Computed values

Task: estimate the DFT-HSE06 result for monoclinic Ga2Pr4O9 [P21/c] (remark: 4f levels left out).
Answer: theoretical band gap 5.15 eV

Measurements on CuSrSb (P63/mmc) find a longitudinal speed of sound of 4.24 km/s (at room temperature, by ultrasonic pulses, on a polycrystal), a transverse speed of sound of 2.5 km/s (polycrystal, 295 K, ultrasonic pulse), a mean speed of sound of 2.8 km/s (polycrystal, 99% dense, 295 K, sing-around ultrasonics) and a Debye temperature of 279 K (polycrystal, from elastic constants, from room-temperature ultrasonic sound velocities).
Q: What does r2SCAN+rVV10 give for hexagonal CuSrSb [P-6m2] (remark: metallic, and in good metals electrons carry most of the heat)?
A: The electronic thermal conductivity by Wiedemann Franz at 300 K (PBEsol) is 15 W/(m K), the bulk over shear modulus is 1.57, the longitudinal sound speed is 4.21 km/s, the transverse sound speed is 2.47 km/s, the mean sound speed is 2.74 km/s, the Debye temperature is 276 K and the minimum lattice thermal conductivity is 0.58 W/(m K).

Task: estimate the DFT-r2SCAN result for tetragonal SnSc2O2 [I4/mmm].
Answer: electrons per atom (filled shells, Sc 3d) 1.3, band centre from the Fermi level (filled shells, Sc 3d) -4.53 eV, electrons per atom (filled shells, Sn 5s) 1.6, band centre from the Fermi level (filled shells, Sn 5s) -6.80 eV, electrons per atom (filled shells, Sn 5p) 3.0 and band centre from the Fermi level (filled shells, Sn 5p) -1.65 eV

Q: What does DFT-r2SCAN give for orthorhombic Sc4P3Se [Cmmm]?
A: The mean Bader charge (Sc) is 1.70 e, the mean Bader charge (P) is -1.80 e and the mean Bader charge (Se) is -1.39 e.

Q: What does DFT-r2SCAN give for tetragonal RuVNb [P4/nmm]?
A: The wavelength (dip in reflectance) is 660 nm and the reflectance (dip in reflectance) is 56 %.

Q: What does DFT-r2SCAN give for orthorhombic GaCu2NiY [Imm2]?
A: The colour CIELAB (L*) is 83, the colour CIELAB (a*) is 1, the colour CIELAB (b*) is 2 and the colour CIELAB (C*) is 3.

Q: What does r2SCAN shifted to the HSE06 gap give for hexagonal K2SiF6 [P63mc]?
A: The onset of direct absorption at 1 per μm is 10.59 eV, the theoretical onset above band gap is 0.62 eV, the onset of direct absorption at 10 per μm is 11.04 eV, the direct absorption at 589 nm is 0.00 per μm and the efficiency of an ideal solar cell 0.5 μm thick by direct absorption is 0.0 %.

Task: estimate the DFT-r2SCAN result for tetragonal ZnCu3Sr2Ge4 [P-4m2].
Answer: mean Bader basin volume (Sr) 17.9 Å³, mean Bader basin volume (Cu) 16.2 Å³, mean Bader basin volume (Zn) 15.8 Å³ and mean Bader basin volume (Ge) 21.8 Å³

Q: What does DFT-r2SCAN give for orthorhombic RuCa3 [Pnma]?
A: The plasma frequency is 2.05 eV, the rms Fermi velocity is 2.81 ×10⁵ m/s, the resistivity times mean free path is 35.3 ×10⁻¹⁶ Ω m², the lowest plasma frequency is 1.61 eV, the highest plasma frequency is 2.33 eV and the resistivity times mean free path along best axis is 29.3 ×10⁻¹⁶ Ω m².

Q: What does DFT-r2SCAN give for hexagonal ordered Hf0.25Zr0.75 [P63/mmc]?
A: The nearest neighbours (Hf–Zr) is 3.17 Å.

Task: estimate the DFT-r2SCAN result for monoclinic Au2RhSc8 [C2/m].
Answer: site moments (Rh) 0.04 μB

Q: What does DFT-r2SCAN give for Ba2Ag3Zn4In [P-4m2]?
A: The reflectance (450 nm) is 64 %, the reflectance (550 nm) is 68 %, the reflectance (633 nm) is 71 % and the reflectance (650 nm) is 71 %.